Compound & Space group & Case & measured & Method & Remark & Result \\
\hline
Ta2NbWCo12 & I4/mmm & -0.8% biaxial strain in the (001) plane & - & GGA-PBEsol & - & volume 11 Å³/atom \\
monoclinic Pd$_{3}$NiGe$_{4}$ & Pm, No. 6 & pressure: 2.5 GPa & - & RPBE & - & calculated band gap 0.0 eV \\
rhombohedral CoNi$_{2}$Cu$_{2}$ & R$\bar{3}$m, No. 166 & - & - & EAM (force field) & - & volume 11 Å³/atom \\
antiperovskite Ca3SnO & Pm-3m & - & - & HSE & - & calculated smallest direct gap 0.350 eV \\
perovskite lanthanum scandium oxide & - & (001) in-plane biaxial strain of +1.2% & - & GGA-PBE & - & energy relative to the unstrained cell 2.866 meV/atom; mean in-plane stress, positive in tension 2.901 GPa \\
wurtzite indium monophosphide & - & - & InP (P63mc): electron mass = 0.078 m_e (nanostructure, along c, magneto-photoluminescence up to 29 T) & PBE+D3(BJ) & - & mean electron effective mass 0.06 m_e \\
monoclinic Zr$_{4}$V$_{4}$W$_{3}$Re & C2/m, No. 12 & uniaxial strain ε = +2% along [100] & - & GGA-PBE & - & calculated band gap 0.0 eV \\
rhombohedral InGa$_{4}$PSb$_{4}$ & R3m, No. 160 & - & - & PET-OMat-S (machine-learned potential) & without LO-TO splitting & highest zone-center phonon frequency 297 cm-1 \\
Zr2TiGeO8 & Cm & +3% biaxial strain in the (100) plane & - & r²SCAN & - & longest distance from Ti to its first shell of neighbours 2.469 Å; strain normal to the (100) plane -2.745 % \\
trigonal Ru$_{3}$SiGe$_{4}$ & P3m1, No. 156 & (0001) in-plane biaxial strain of -0.75% & - & r²SCAN & - & volume 18 Å³/atom \\
CdMnCl$_{4}$ & - & two-dimensional structure, uniaxially strained in-plane by +2%, normal to a shortest lattice vector & - & PBE+U & - & ionization energy 7.2 eV \\
SrRu2As2 & I4/mmm & -2% uniaxial strain along [100] & - & GGA-PBEsol & - & lowest optical phonon at the zone centre (negative if imaginary) 101.4 cm⁻¹ \\
hexagonal CuCo$_{2}$Ni & P$\bar{6}$m2, No. 187 & - & - & GGA-PBEsol & - & volume 11 Å³/atom \\
monoclinic InNbO$_{2}$S$_{2}$ & P2$_{1}$, No. 4 & (001) in-plane biaxial strain of +0.8% & - & GGA-PBEsol & - & calculated smallest direct gap 1.755 eV \\
cubic Ca$_{3}$ZnO$_{4}$ & Pm$\bar{3}$m, No. 221 & - & - & r²SCAN & - & calculated smallest direct gap 1.873 eV \\
rhombohedral YScGa$_{2}$O$_{6}$ & R3, No. 146 & - & - & MACE-MPA-0 (machine-learned potential) & without LO-TO splitting & highest zone-center phonon frequency 635 cm-1 \\
orthorhombic ordered AgCl$_{0.6}$Br$_{0.4}$ & Immm, No. 71 & - & - & GGA-PBEsol & - & formation energy -0.4 eV/atom \\
trigonal MnSiSb$_{2}$ & P3m1, No. 156 & (0001) in-plane biaxial strain of +3% & - & LDA & - & strain normal to the (0001) plane -2.106 % \\
WMoSeTe3 & P3m1 & -0.75% biaxial strain in the (0001) plane & - & rev-vdW-DF2 & - & strain normal to the (0001) plane 0.358 % \\
trigonal MgGeZn$_{2}$O$_{4}$ & P3m1, No. 156 & at the lattice parameters of MgCdZn$_{2}$O$_{4}$ & - & GGA-PBE & without LO-TO splitting & highest zone-center phonon frequency 524 cm-1 \\
monoclinic HfPtSe$_{2}$Te$_{2}$ & P2/m, No. 10 & pressure: 2 GPa & - & PBE+D3(BJ) & - & density of states within about 0.2 eV of the Fermi level 0.328 states/eV per atom \\
MoVTe4 & P-6m2 & - & - & r²SCAN & - & net magnetic moment 0.2 μB/atom \\
orthorhombic LaYAl$_{2}$O$_{6}$ & Imm2, No. 44 & - & - & GGA-PBE & doubtful & hole mass (harmonic mean over directions) 1.024 m_e \\
Hf2S3Se & P3m1 & at 8 GPa & - & mBJ & - & hole mass (harmonic mean over directions) 0.366 m_e \\
tetragonal Ga$_{5}$N$_{2}$As$_{3}$ & I$\bar{4}$m2, No. 119 & - & - & LDA & - & density 5.845 g/cm³; mean distance to the nearest neighbour 2.180 Å; lattice constant a 3.658 Å; lattice constant c 25.54 Å; mean distance from the N site to its 4 nearest neighbours 2.063 Å \\
Sc4Ga3N7 & Cm & - & - & GGA-PBEsol & - & volume 11 Å³/atom \\
m-hafnium(IV) oxide & - & (100) in-plane biaxial strain of +3% & unstrained HfO2 (P21/c): volume = 11.53 Å³/atom (diffraction) & PET-OMat-S (machine-learned potential) & - & volume 12 Å³/atom \\
trigonal RuMo$_{2}$Si$_{6}$ & P$\bar{3}$m1, No. 164 & - & - & LDA & doubtful: it includes the strain energy of another functional's geometry & formation energy -0.1 eV/atom \\
trigonal Na$_{2}$SO & P31m, No. 157 & - & - & GGA-PBE & doubtful & hole mass (harmonic mean over directions) 2.881 m_e \\
cubic red copper oxide & Pn$\bar{3}$m, No. 224 & - & band gap = 2.17 eV & LDA & - & calculated smallest direct gap 0.686 eV \\
tetragonal TaRuCoAl & P4mm, No. 99 & - & - & r²SCAN & - & density of states within about 0.2 eV of the Fermi level 0.500 states/eV per atom; mean Fermi velocity 3.436 10⁵ m/s; shear modulus (Hill average) 101.9 GPa; Young's modulus (Hill average) 265.5 GPa; elastic constant C11 343.1 GPa; elastic constant C12 187.9 GPa \\
hexagonal ordered W$_{0.5}$Mo$_{0.5}$S$_{2}$ & P$\bar{6}$m2, No. 187 & - & - & optB88-vdW & - & volume 18 Å³/atom \\